| crystal | symmetry | theory | result | experimental value |
|---|---|---|---|---|
| cesium tetrabromocuprate | Pnma | r²SCAN+rVV10 | largest atomic moment 0.51 μB; magnetisation 0.00 T; lead of parallel spins over the best other order -1 meV per magnetic atom | - |
| MnTiH4 | P4/mmm | r2SCAN meta-GGA | largest atomic moment 2.94 μB; magnetisation 0.00 T; size of the spin polarisation at Fermi level 0.0 %; lead of parallel spins over the best other order -90 meV per magnetic atom | - |
| chromium ferrite | Imma | r²SCAN+U | largest atomic moment 3.72 μB; magnetisation 0.31 T; lead of parallel spins over the best other order -144 meV per magnetic atom | Fe2CrO4 (spinel, Fd-3m): saturation moment per atom 0.29 μB (approximate) |
| Ni5O8 | C2/m | r2SCAN meta-GGA | largest atomic moment 1.50 μB; magnetisation 0.00 T; lead of parallel spins over the best other order -28 meV per magnetic atom | - |
| Mn2Ti3Sb3O | P63/mcm | r2SCAN meta-GGA | largest atomic moment 3.55 μB; magnetisation 0.00 T; size of the spin polarisation at Fermi level 0.0 %; lead of parallel spins over the best other order -12 meV per magnetic atom | - |
| ZnFe3 | Fm-3m | r2SCAN meta-GGA | largest atomic moment 2.89 μB; magnetisation 1.90 T; size of the spin polarisation at Fermi level 18 %; lead of parallel spins over the best other order 124 meV per magnetic atom | - |
| CrPtNaO4 | P21/m | r²SCAN+U | largest atomic moment 2.44 μB; magnetisation 0.00 T; lead of parallel spins over the best other order -4 meV per magnetic atom | - |
| Ir6FeMn3 | I4/mmm | r2SCAN meta-GGA | largest atomic moment 3.55 μB; magnetisation 0.00 T; size of the spin polarisation at Fermi level 0.0 %; lead of parallel spins over the best other order -247 meV per magnetic atom | - |
| Mn3Sr4O9 | Imm2 | r²SCAN+U | largest atomic moment 4.11 μB; magnetisation 0.00 T; lead of parallel spins over the best other order -84 meV per magnetic atom | - |
| Co4H | Ibam | r2SCAN meta-GGA | largest atomic moment 1.99 μB; magnetisation 1.78 T; size of the spin polarisation at Fermi level 65 %; lead of parallel spins over the best other order 31 meV per magnetic atom | - |
| Ba2Ge2VO7Cl | P4bm | r²SCAN+U | largest atomic moment 1.50 μB; magnetisation 0.00 T; lead of parallel spins over the best other order -1.7 meV per magnetic atom | - |
| TiCoCs4O6 | Amm2 | r²SCAN+U | largest atomic moment 2.93 μB; magnetisation 0.00 T; lead of parallel spins over the best other order -3 meV per magnetic atom | - |
| RhMnSi | Pnma | DFT (PBE) | largest atomic moment 3.31 μB; magnetisation 0.98 T; size of the spin polarisation at Fermi level 33 %; lead of parallel spins over the best other order 5 meV per magnetic atom | - |
| manganese diantimonide | Pnnm | DFT-LDA | largest atomic moment 1.02 μB; magnetisation 0.20 T; size of the spin polarisation at Fermi level 85 %; lead of parallel spins over the best other order 11 meV per magnetic atom | ordered moment 2.7 μB (for Mn, 4 K, powder neutron diffraction) |
| V4CrO6 | P1 | HSE06 hybrid DFT | largest atomic moment 2.41 μB; magnetisation 0.00 T; lead of parallel spins over the best other order -232 meV per magnetic atom | - |
| ThNi4Pt | Cmmm | r2SCAN meta-GGA | largest atomic moment 0.48 μB; magnetisation 0.18 T; size of the spin polarisation at Fermi level 49 %; lead of parallel spins over the best other order 16 meV per magnetic atom | - |